First-principles data

Formula & Symmetry & System & expt. & Functional & Remark & Result \\
\hline
stannic sulfide (SnS2) & - & atomically thin sheet, 180°-twisted bilayer, S-on-S stacking & - & r²SCAN+D3(BJ) & - & ionization energy 7.05 eV \\
TlGaSeTe & - & atomically thin sheet, bilayer, 180° twist, Te on top of Se & - & PBE+D3(BJ) & - & lattice constant a 4.061 Å; mean distance to the nearest neighbour 2.655 Å; height between the outermost atoms 14.42 Å; spacing of the two layers' centres 9.117 Å \\
indium(II) telluride (InTe) & - & atomically thin sheet, 180°-twisted bilayer with Te in the hollow position & - & PBE+D3(BJ) & - & binding energy of the two layers 0.310 J/m² \\
Ga3AlP2SbAs & Cm & 3 + 3 superlattice & - & PET-OMat-S (machine-learned potential) & - & volume 23.7 Å³ per atom \\
NiPtAg2Cu4 & P4/mmm & periodic 1/1 multilayer & - & DFT (PBEsol) & - & density of states within about 0.4 eV of the Fermi level 0.412 states/eV per atom \\
titanium(IV) telluride (TiTe2) & - & atomically thin sheet, untwisted bilayer, Te over a subsurface Te site of the other layer & - & DFT-LDA & - & work function 5.08 eV \\
platinum disulphide (PtS2) & - & atomically thin sheet, parallel bilayer, S-on-S stacking & - & HSE06@PBE & - & calculated smallest direct gap 2.256 eV \\
IrPt & P-3m1 & periodic 2/2 multilayer & - & WC & - & density of states within about 0.4 eV of the Fermi level 1.352 states/eV per atom \\
ordered InI0.5Br0.5 & Amm2 & periodic 3/3 multilayer & - & DFT (PBEsol) & - & density 5.569 g/cm³; mean distance to the nearest neighbour 3.101 Å; lattice constant a 13.76 Å; lattice constant b 4.614 Å; lattice constant c 12.30 Å; mean distance from I to its 5 nearest neighbours 3.344 Å \\
SnZnTe2 & - & atomically thin sheet, untwisted bilayer, Te facing a hollow of the other layer & - & PBE+D3(BJ) & doubtful & ionization energy 5.60 eV \\
CdSiSeTe2 & - & atomically thin sheet, bilayer, 180° twist, Te on top of Se & - & DFT (PBEsol) & doubtful & density of states within about 0.2 eV of the Fermi level 0.380 states/eV per atom \\
HCdOCl & P63mc & - & - & GW (G0W0@PBE) & - & calculated band gap 4.29 eV \\
ordered Ta0.5Nb0.5C & Pmm2 & - & - & MACE-MPA-0 (machine-learned potential) & - & volume 11.7 Å³ per atom \\
MgZnO2 & P4/mmm & - & - & PW91 & - & volume 9.9 Å³ per atom \\
InGaTe2 & - & sheet, two layers, turned 180°, Te over In & - & PBE+D3(BJ) & - & binding energy of the two layers 0.301 J/m² \\
Janus SnSSe & P3m1 & - & SnSSe (alloy, P-3m1): band gap 1.59 eV (nanostructure, diffuse reflectance) & DFT-LDA & - & calculated band gap 0.57 eV \\
cadmium dibromide (CdBr2) & - & atomically thin sheet & - & rev-vdW-DF2 & - & formation energy -1.05 eV per atom \\
ScInGa2O6 & R3 & 1 + 1 superlattice & - & SevenNet-l3i5 (machine-learned potential) & - & formation energy -2.15 eV per atom \\
BiInSeTe2 & - & atomically thin sheet, bilayer, parallel stacking, Te over Se & - & PBEsol+D3 & - & calculated band gap 0.33 eV \\
InSe & - & sheet, two layers, turned 180°, Se over a hollow & - & PBE+D3(BJ) & - & ionization energy 5.60 eV \\
SrSe2 & I4/mmm & - & - & DFT (r2SCAN) & - & formation energy -1.46 eV per atom \\
Pb2GeSn & P-4m2 & - & - & DFT (PBEsol) & - & lattice constant a 4.618 Å; lattice constant c 6.517 Å; density 7.236 g/cm³; mean distance to the nearest neighbour 2.797 Å; mean distance from Ge to its 4 nearest neighbours 2.766 Å \\
Ag3Au3InSn & P-6m2 & 1 + 1 superlattice & - & r²SCAN+D3(BJ) & doubtful: the average over energy may be far from the value at the Fermi level itself, and can even change the other way & density of states within about 0.4 eV of the Fermi level 0.281 states/eV per atom \\
6R-tantalum(IV) selenide & - & - & a = 3.46, c = 37.9 Å (6R, phase reported at Ta excess x 0.03-0.25); TaSe2 (2H, P63/mmc): density 8.669 g/cm³ & PBE+D3(BJ) & - & density 8.957 g/cm³; mean distance to the nearest neighbour 2.593 Å; lattice constant a 3.433 Å; lattice constant c 36.92 Å; mean distance from Se to its 3 nearest neighbours 2.594 Å \\
Cd2TeSe & P3m1 & - & - & hybrid DFT (HSE06) & - & calculated band gap 0.84 eV \\
BaPbSn2O6 & P4/mmm & - & - & SevenNet-0 (machine-learned potential) & - & volume 14.4 Å³ per atom \\
diindium trioxide (In2O3) & P-3m1 & - & In2O3 (cubic bixbyite, Ia-3): band gap 2.7 eV (single crystal, photoemission) & hybrid DFT (HSE06) & - & calculated band gap 2.14 eV \\
Fe2CoNi2 & Cm & - & - & DFT (r2SCAN) & doubtful: it includes the strain energy of another functional's geometry & formation energy -0.03 eV per atom \\
FeCuNi2 & P2/m & - & - & EAM (force field) & - & bulk modulus 144 GPa \\
AlBNP & P3m1 & - & - & DFT (PBE) & - & lattice constant a 3.175 Å; lattice constant c 5.333 Å; density 2.953 g/cm³; mean distance to the nearest neighbour 1.777 Å; mean distance from P to its 3 nearest neighbours 1.983 Å \\
Hf2N2IBr & - & atomically thin sheet, bilayer, parallel stacking, I over Br & - & PBE+D3(BJ) & doubtful & electron affinity 4.73 eV \\
AlGaB4N6 & Pm & periodic 1/1 multilayer & - & DFT (PBEsol) & - & electron effective mass 0.43 electron masses \\